{"compound": "CV2", "space_group": "#164", "system": "+2.4% uniaxial strain along [11-20], other dimensions held", "method": "r2SCAN", "remark": "without LO-TO splitting", "ω_max(Γ) [cm^-1]": 684}
{"compound": "AuAsO2", "space_group": "#11", "method": "OFR2", "hole eff. mass (directional harmonic avg.) [m0]": 0.973}
{"compound": "SrMgOTe", "space_group": "#186", "method": "PBEsol", "mean atomic volume [Å^3/atom]": 24.2}
{"compound": "Cr4N", "space_group": "#65", "system": "at 7.5 GPa", "method": "MACE-MPA-0 (machine-learned potential)", "mean atomic volume [Å^3/atom]": 10.1}
{"compound": "GeSi5C6", "space_group": "#25", "method": "r2SCAN", "mass density [g/cm^3]": 3.729, "nearest-neighbor distance averaged over all atoms [Å]": 1.889, "unit-cell parameter a [Å]": 3.105, "unit-cell parameter b [Å]": 9.317, "c-axis length [Å]": 4.389, "⟨d⟩ from the Ge site to its 4 NNs [Å]": 1.962}
{"compound": "TiNbAl2", "space_group": "#123", "method": "r2SCAN", "remark": "without LO-TO splitting", "ω_max(Γ) [cm^-1]": 329}
{"compound": "CoAsS", "space_group": "P213", "method": "PBEsol", "lowest zone-center optical phonon frequency (negative if imaginary) [cm^-1]": 159.8, "lattice thermal conductivity (κxx + κyy + κzz)/3 at room temperature [W/(m·K)]": 31.64, "direction-averaged lattice contribution to the thermal conductivity at room temperature with every element isotopically pure [W/(m·K)]": 31.76}
{"compound": "MgZn3Se2Te2", "space_group": "#156", "system": "-3.6% biaxial strain in the (0001) plane", "method": "PBEsol0", "calculated direct gap Eg,dir [eV]": 2.091}
{"compound": "CaYSeS", "space_group": "R3m", "method": "r2SCAN+SOC", "E_form [eV atom⁻¹]": -2.26}
{"compound": "TiRhCuPb", "space_group": "F-43m", "method": "PBEsol", "remark": "doubtful: the cell is unstable against strain in DFT", "elastic constant C11 [GPa]": 138.6, "elastic constant C12 [GPa]": 164.1, "elastic constant C44 [GPa]": 34.31}
{"compound": "InAlPAs", "space_group": "#160", "method": "SevenNet-l3i5 (machine-learned potential)", "remark": "without LO-TO splitting", "ω_max(Γ) [cm^-1]": 410}
{"compound": "Pd3CuGa2", "space_group": "P4/mmm", "method": "r2SCAN", "mean atomic volume [Å^3/atom]": 14.0}
{"compound": "LaAlTa2O8", "space_group": "#44", "method": "PBEsol", "static dielectric constant": 39.1}
{"compound": "ScGaN2", "space_group": "Cm", "system": "-1% uniaxial strain along [010]", "method": "PBEsol", "remark": "without LO-TO splitting", "ω_max(Γ) [cm^-1]": 700}
{"compound": "K4H2ClBr", "space_group": "#10", "system": "-3% biaxial strain in the (001) plane", "method": "HSE06", "unit-cell parameter a [Å]": 7.283, "unit-cell parameter b [Å]": 4.202, "c-axis length [Å]": 7.675, "mass density [g/cm^3]": 2.040, "nearest-neighbor distance averaged over all atoms [Å]": 2.961, "d_min(K–first shell) [Å]": 2.884}
{"compound": "SrMg2PtPb", "space_group": "#107", "method": "LDA", "calculated Eg [eV]": 0.00}
{"compound": "Tl2SrPbBr6", "space_group": "#146", "method": "LDA", "electron effective mass [m0]": 0.92}
{"compound": "Sc3AlN", "space_group": "#194", "method": "r2SCAN", "phonon-limited in-plane resistivity ρab at room temperature [micro-ohm cm]": 69.70, "c-axis resistivity due to electron-phonon scattering at room temperature [micro-ohm cm]": 42.54, "EPC constant λ": 0.268, "average distance an electron travels between collisions at room temperature [nm]": 4.036, "experimental value": "Sc3AlN (Pm-3m): resistivity = 41.2 μΩ cm (single crystal, film, 295 K)"}
{"compound": "TiTaMnNi", "space_group": "#216", "system": "-1% biaxial strain in the (001) plane", "method": "HSE06", "density of electronic states g(E) within roughly 0.2 eV on either side of the Fermi level [states/eV per atom]": 0.832, "⟨vF⟩ [10⁵ m/s]": 3.373, "ΔE vs. the undeformed cell [meV per atom]": 1.115, "mean in-plane normal stress in the tension-positive convention [GPa]": -1.643}
{"compound": "KRbLaYTe3S", "space_group": "Pm", "method": "PBEsol", "remark": "doubtful", "electron effective mass [m0]": 0.50}
{"compound": "Sc2AuCu", "space_group": "Fm-3m", "method": "SCAN", "density of electronic states g(E) within roughly 0.2 eV on either side of the Fermi level [states/eV per atom]": 0.578, "⟨vF⟩ [10⁵ m/s]": 5.135}
{"compound": "CdHg2Zn2S5", "space_group": "#44", "method": "Stillinger-Weber (force field)", "arithmetic mean of the Voigt and Reuss shear moduli [GPa]": 25.92, "Young's modulus (Voigt–Reuss–Hill average) [GPa]": 69.56, "νH": 0.342, "polycrystalline longitudinal sound velocity [km s⁻¹]": 4.290, "aggregate shear-wave velocity VS [km s⁻¹]": 2.103, "θD^el [K]": 248.0}
{"compound": "Ga2S2Se", "space_group": "#44", "method": "PBEsol", "mean atomic volume [Å^3/atom]": 22.1}
{"compound": "Rb2I2BrCl", "space_group": "P-1", "system": "2 + 2 superlattice", "method": "PBEsol", "electron effective mass [m0]": 0.71}